Simulation summary

DFT (r2SCAN) gives K$_2$Li$_{13}$CuSi$_4$O$_{16}$ (C2/m, #12) a volume of 10.5 Å³ per atom.
r²SCAN+rVV10 gives TaCuTl2Te4 (C2/c, #15) a volume of 32.4 Å³ per atom.
DFT (r2SCAN) predicts that Fe$_3$As (Pm$\bar{3}$n, #223) has a volume of 12.4 Å³ per atom.
r²SCAN+rVV10 gives CsPtGa$_4$Sn$_2$ (P4/mmm, #123) a volume of 23.4 Å³ per atom.
DFT (r2SCAN) gives Th$_8$Tc$_{15}$Si$_{16}$ (P$\bar{4}$m2, #115) (NSP calculation) a volume of 18.1 Å³ per atom.
r²SCAN+rVV10 predicts that Li$_2$Sn$_4$B$_9$N$_9$Se$_8$ (P3m1, #156) has a volume of 16.1 Å³ per atom.
r²SCANh gives Cd$_2$GeTe$_4$ (I$\bar{4}$, #82) a volume of 33.6 Å³ per atom.
r²SCAN+D4 gives AsPSe$_3$ (Pnn2, #34) a volume of 26.4 Å³ per atom.
hybrid DFT (HSE06) predicts that MgAlAsTe (Pca21) has a volume of 27.6 Å³ per atom.
DFT (r2SCAN) gives Mg$_3$In$_2$O$_6$ (C2/m, #12) a volume of 11.3 Å³ per atom.
r²SCAN+rVV10 gives CuAsSe$_2$ (Cmc2$_1$, #36) a volume of 23.1 Å³ per atom.
r²SCAN+rVV10 predicts that Cs$_3$Sc$_8$Zr$_4$O$_8$N$_8$ (R$\bar{3}$m, #166) has a volume of 14.1 Å³ per atom.
DFT (r2SCAN) predicts that Al2Co4NaTe2 (P4/mmm, #123) has a volume of 17.0 Å³ per atom.
DFT (r2SCAN) predicts that AgCd2As6 (I212121) has a volume of 24.9 Å³ per atom.
r²SCAN+U+rVV10 predicts that Fe(HSO$_4$)(SO$_4$) (P1, #1) has a volume of 12.1 Å³ per atom.
DFT (PBEsol) predicts that BaPd$_2$Cd$_2$ (I4/mmm, #139) has a volume of 23.1 Å³ per atom.
DFT (r2SCAN) predicts that Ca$_6$Si$_3$O$_{11}$(OH)$_2$ (P$\bar{1}$, #2) has a volume of 12.4 Å³ per atom. In experiments on it, the volume is 12.45 Å³/atom (diffraction).
DFT (r2SCAN) predicts that Mn3In2Te3O18 (R32) has a volume of 11.7 Å³ per atom.
r²SCAN+rVV10 predicts that Mg$_4$As$_2$Te (Fd$\bar{3}$m, #227) has a volume of 26.1 Å³ per atom.
DFT (r2SCAN) gives MnAl2O5 (Cmcm) a volume of 9.8 Å³ per atom.
DFT (r2SCAN) gives Rb2NaGdH6 (Fm-3m) a volume of 18.8 Å³ per atom.
DFT (r2SCAN) predicts that BaLa$_5$AlSiN$_2$ (P4/mmm, #123) has a volume of 27.0 Å³ per atom.
DFT (r2SCAN) gives K2Cu2HfTe4 (C2/m) a volume of 28.4 Å³ per atom.
DFT (r2SCAN) gives RbCuPdSe$_5$ (P2$_1$/m, #11) a volume of 25.9 Å³ per atom.
r²SCAN0 gives Lu$_5$MgSc$_5$SiO$_{18}$ (Cm, #8) a volume of 12.3 Å³ per atom.
r²SCAN+rVV10 gives In2Ga3Sb3As2 (Imm2) a volume of 28.3 Å³ per atom.
DFT (r2SCAN) gives Sc$_6$CrO$_{12}$ (R$\bar{3}$, #148) a volume of 10.9 Å³ per atom.
HSE06+D3 gives InNHF (P-3m1) a volume of 11.6 Å³ per atom.
r²SCAN+rVV10 gives Ba$_2$MgIr$_2$ (Immm, #71) a volume of 25.7 Å³ per atom.
DFT (r2SCAN) gives LaAlSi$_2$S$_6$ (R3, #146) a volume of 23.5 Å³ per atom.
DFT (r2SCAN) gives Ge$_3$Ir$_2$S$_3$ (R$\bar{3}$, #148) a volume of 18.2 Å³ per atom.
DFT (r2SCAN) predicts that BaPd$_5$Si (P4/mmm, #123) has a volume of 17.9 Å³ per atom.